PET-OMat-S (machine-learned potential) gives PbCdSnTe2Se (Cm) a Hill shear modulus of 13.41 GPa, a VRH-averaged elastic modulus E of 33.92 GPa, a highest phonon frequency at q = 0 for the cell used in the calculation of 135.3 cm-1, an E_mix (ref. PbCdSnTe3 and PbCdSnSe3, both Cm) of 9.471 meV atom⁻¹, a VRH Poisson's ratio of 0.265 and a speed of sound (longitudinal, polycrystalline) of 2.475 km s⁻¹.

GGA-PBEsol gives HfTaSi4 (P2_1/m) a near-Fermi-level density of states (DOS, window half-width ≈ 0.4 eV) of 0.398 states/eV per atom.

SevenNet-0 (machine-learned potential) predicts that the (110) facet of monoclinic In2Ge2O7 (d_slab = 10.6 Å) has a surface energy σ of 0.73 J m⁻².

r²SCAN gives Al3InSb2As2 (Cmm2) an E_f of -0.37 eV/atom.

Stillinger-Weber (force field) gives the (11-20) facet of 2H-ZnSe (d_slab = 10.1 Å) a surface energy σ of 0.95 J m⁻². In the lab, ZnSe (F-43m) shows a surface energy of 0.6 J/m² ((110) face, fracture energy, fracture experiments).

DFT-LDA gives the (11-20) facet of ordered Sc0.75In0.25N (R-3m) (d_slab = 4.9 Å) a work function Φ of 4.07 eV.

GGA-PBEsol predicts that the (100) facet of TiO2-II (d_slab = 6.8 Å) has a theoretical bandgap of 2.56 eV. As measured, TiO2 (Pbcn) has a band gap of 3.18 eV (powder, nanostructure, valence-loss EELS and UV-VIS diffuse reflectance).

HSE gives a bismuth-on-tellurium substitution (next to 2 Cd, 1 Mg and 1 Zn) in MgCd2ZnTe4 (Amm2) (on 1 of 16 sublattice sites) (remark: doubtful) a net magnetic moment of the simulation cell (spin only) of 1 μ_B.

PW91 gives the (100) facet of TiVO4 (P-42_1m) (d_slab = 6.8 Å) a largest atomic spin magnetic moment of 1.480 μ_B.

GGA-PBE predicts that the (110) facet of CoNiSi (F-43m) (d_slab = 9.5 Å) has a net spin moment of 0.51 Bohr magnetons per atom.

r²SCAN gives a chlorine-on-oxygen substitution (next to 1 Al, 1 Cu and 2 In) in Cu2InAlO4 (C2/m) (x_Cl = 12.5%) a theoretical widest DOS gap near the Fermi level E_F of 0.240 eV and a theoretical HOMO-LUMO gap of 0.000 eV.

revPBE gives the (110) surface of CuTlSe2 (I-42d) (4.1 Å film) an ionization potential of 4.71 eV.

PET-OMAD-S+D3(BJ) (machine-learned potential) predicts that the (010) facet of K2CuAs (Cmcm) (d_slab = 19.1 Å) has a surface energy σ of 0.94 J m⁻².

GGA-PBEsol predicts that Ga2NAs (R3m) has a volume per atom of 16.7 Å^3/atom.

r2SCAN+D3(BJ)-ATM predicts that Al3As2P (Cmc2_1) has a volume per atom of 21.8 Å^3/atom.

GGA-PBEsol predicts that Bi substituting for Pb in PbF2 (R-3m) (under -3% of biaxial strain in the (111) plane, 25% Bi) has an a of 4.041 angstrom, a unit-cell parameter c of 10.79 angstrom, a ⟨d⟩ from the doped site to its 8 NNs of 2.552 angstrom and a volume change per atom of 2.027 %.

GGA-PBEsol gives a tin-on-arsenic substitution in NiAs2O4 (P4_2/mbc) (on 1 of 8 sublattice sites) a net magnetic moment of the simulation cell (spin only) of 7.095 μ_B and a largest atomic spin magnetic moment of 1.522 μ_B.

GGA-PBE gives Zr substituting for Nb in NbFeSb (F-43m) (1 in 8) (remark: doubtful) a net magnetic moment of the simulation cell (spin only) of 0.407 μ_B and a largest atomic spin magnetic moment of 0.074 μ_B.

GGA-PBEsol predicts that the (100) facet of InBAlAs3 (Imm2) (d_slab = 7.6 Å) has a surface energy σ of 0.61 J m⁻².

SevenNet-0 (machine-learned potential) gives the (100) facet of Ni2InSb (Pmn2_1) (d_slab = 5.7 Å) a surface energy σ of 0.86 J m⁻².

HSE06@PBE predicts that a sheet of ZrSSe (P3m1) (2L) (remark: doubtful: differences from other cells or methods may come from unequal k-meshes, smearings or other settings) has a theoretical bandgap of 1.38 eV. When ZrSSe (P-3m1) is measured, the band gap is 1.46 eV (single crystal, n-type, approximate).

vdW-DF-cx gives the (100) facet of ZrO2 (Pca2_1) (d_slab = 10.5 Å) (remark: doubtful: it includes the strain energy of another functional's geometry) a surface energy σ of 1.69 J m⁻². In the lab, ZrO2 (monoclinic, P21/c) shows a mean surface energy of 2.9 J/m² (surface enthalpy, hydrated surface, averaged over facets, calorimetry on nanoparticles).

r²SCAN predicts that a neutral cobalt-on-magnesium antisite in MgCoO2 (Pmn2_1) (32-atom simulation cell) (remark: not the ground state) has a net magnetic moment of the simulation cell (spin only) of 27 μ_B and a largest atomic spin magnetic moment of 2.455 μ_B.

MACE-MPA-0 (machine-learned potential) predicts that the (111) surface of RuGe2 (Fm-3m) (16.9 Å film) has a surface energy σ of 0.58 J m⁻².